C4H12AlLi (P21/c): calculated and measured properties

Volume. Calculations give 9.07 Å³/atom with r2SCAN+rVV10. Experiment gives 9.75 Å³/atom (100 K, diffraction).